Simulation summary

[DFT-r2SCAN] Al1 Fe3 N4 [P4̄3m]: bulk modulus = 179 GPa
[DFT-r2SCAN] Ni12Ga7GeAs4 [P1]: bulk modulus = 141 GPa
[DFT-r2SCAN] C10 Ti1 [Cmmm]: bulk modulus = 200 GPa
[r2SCAN+U] Mn1 O3 V1 [Cc]: bulk modulus = 173 GPa
[DFT-r2SCAN] O6 Sn1 Y2 Zr1 [C2]: bulk modulus = 145 GPa
[DFT-r2SCAN] Cr2 Mg1 Si2 [I4/mmm]: bulk modulus = 84 GPa
[DFT-r2SCAN] Al6 Mg1 Ni4 O16 Si1 [I4̄2d]: bulk modulus = 215 GPa
[DFT-r2SCAN] Ti₃SiC₂ MAX phase: bulk modulus = 193 GPa [experimental value: bulk modulus = 206 GPa (diamond-anvil cell XRD)]
[DFT-r2SCAN] Ge1 Nb1 [P2₁3]: bulk modulus = 170 GPa
[DFT-r2SCAN] Ag1 C12 La20 Mn8 Sb7 [Fm3̄m]: bulk modulus = 66 GPa
[DFT-r2SCAN] Be4 C1 Mg3 N2 O2 [R3̄m]: bulk modulus = 185 GPa
[r2SCAN+rVV10] Be1 N2 Ti1 [P4̄m2]: bulk modulus = 192 GPa
[DFT-r2SCAN] Mo2 O7 Zn1 [C2]: bulk modulus = 62 GPa
[r2SCAN+U] Cu3SnO5 [Pna21]: bulk modulus = 138 GPa
[DFT-r2SCAN] Mn23 Ta6 [Fm3̄m]: bulk modulus = 112 GPa
[DFT-r2SCAN] MnP-type PdSi: bulk modulus = 163 GPa
[DFT-r2SCAN] Sc3N [P-3m1]: bulk modulus = 88 GPa
[DFT-r2SCAN] B2 Mg1 O4 [Pccn]: bulk modulus = 134 GPa
[DFT-r2SCAN] Co3 Mo1 S8 Zn2 [P4̄3m]: bulk modulus = 117 GPa
[r2SCAN+rVV10] Cl6 Re1 Zn1 [P3̄1c]: bulk modulus = 21 GPa
[DFT-PBEsol] rocksalt ThC: bulk modulus = 140 GPa [experimental value: bulk modulus = 147 GPa (for a composition of about ThC₀.₉₅, at 300 K, by x-ray diffraction under pressure, on a powder)]
[DFT-r2SCAN] TiWN2 [P4/mmm]: bulk modulus = 342 GPa
[DFT-r2SCAN] YFeZnGe2 [P3m1]: bulk modulus = 82 GPa
[DFT-r2SCAN] Ti2GeSi [Pmc21]: bulk modulus = 146 GPa
[DFT-r2SCAN] Mg3 Mn1 O4 [R3̄m]: bulk modulus = 165 GPa
[DFT-r2SCAN] Ba1 F11 Mn3 Ru1 [P6₃]: bulk modulus = 63 GPa
[r2SCAN+U] CuCd4O5 [I4/m]: bulk modulus = 150 GPa
[DFT-r2SCAN] B2 W1 Zr2 [P4/mbm]: bulk modulus = 209 GPa
[DFT-r2SCAN] TlRuO3 [R-3]: bulk modulus = 33 GPa
[DFT-r2SCAN] Ca3 N2 [Pnma]: bulk modulus = 73 GPa
[DFT-r2SCAN] K5 Mo4 Nb4 O24 Sr3 [C2]: bulk modulus = 188 GPa
[DFT-r2SCAN] Fe2 Mg8 O11 [P3̄m1]: bulk modulus = 107 GPa